Computed values

| compound | symmetry | method | resistivity ρ at 300 K [μΩ cm] | experimental value |
|---|---|---|---|---|
| HfTi7N8 | Fm-3m | r2SCAN | 22.0 | - |
| LaCoPO (lanthanum cobalt oxyphosphide) | P4/nmm | PBEsol | 28.0 | resistivity 250 μΩ cm (polycrystal, 60% dense, 300 K, four-probe) |
| Ca2RhAgN | P4/mmm | r2SCAN | 8.3 | - |
| BaPtSi | P213 | PBEsol + SOC | 43.0 | - |
| BaRuP | P4/nmm | r2SCAN | 46.0 | - |
| TiBe | Pm-3m | r2SCAN | 22.0 | - |
| Ba2PtIrN2 | Pmmm | r2SCAN | 5.4 | - |
| L12 Pt3Zn | - | r2SCAN | 15.0 | - |
| Sc3Ni2Ga | P4/mmm | r2SCAN | 23.0 | - |
| MnRh4Zn3 | Pmmm | PBEsol | 13.0 | - |
| Ta3W | P4/mmm | r2SCAN | 11.0 | - |
| LiYCu2P2 | P-3m1 | r2SCAN | 40.0 | - |
| Pd2Si (palladium silicide) | Pnma | r2SCAN | 18.0 | Pd2Si (P-62m): resistivity 30 μΩ cm (single crystal, high-purity bulk) |
| Ti4SiN2 | Cmcm | r2SCAN | 48.0 | - |
| LaOs2Si2 | I4/mmm | r2SCAN | 19.0 | - |
| BaCu | P63/mmc | r2SCAN | 32.0 | - |
| ThRhSi3 | I4mm | r2SCAN | 31.0 | - |
| NdIrSi3 | I4mm | r2SCAN | 28.0 | - |
| CaAuBi | F-43m | r2SCAN | 37.0 | - |
| ε-Cu3Sn | Pmmn | r2SCAN | 6.2 | Cu3Sn (phase not stated): resistivity 8.93 μΩ cm (298 K) |
| spinel CuIr2S4 | - | r2SCAN | 140.0 | - |
| LaAu2Si2 | I4/mmm | r2SCAN | 18.0 | - |
| Zr4Sb2AsP | P-3m1 | r2SCAN | 36.0 | - |
| Y2VIr3 | R-3m | r2SCAN | 17.0 | - |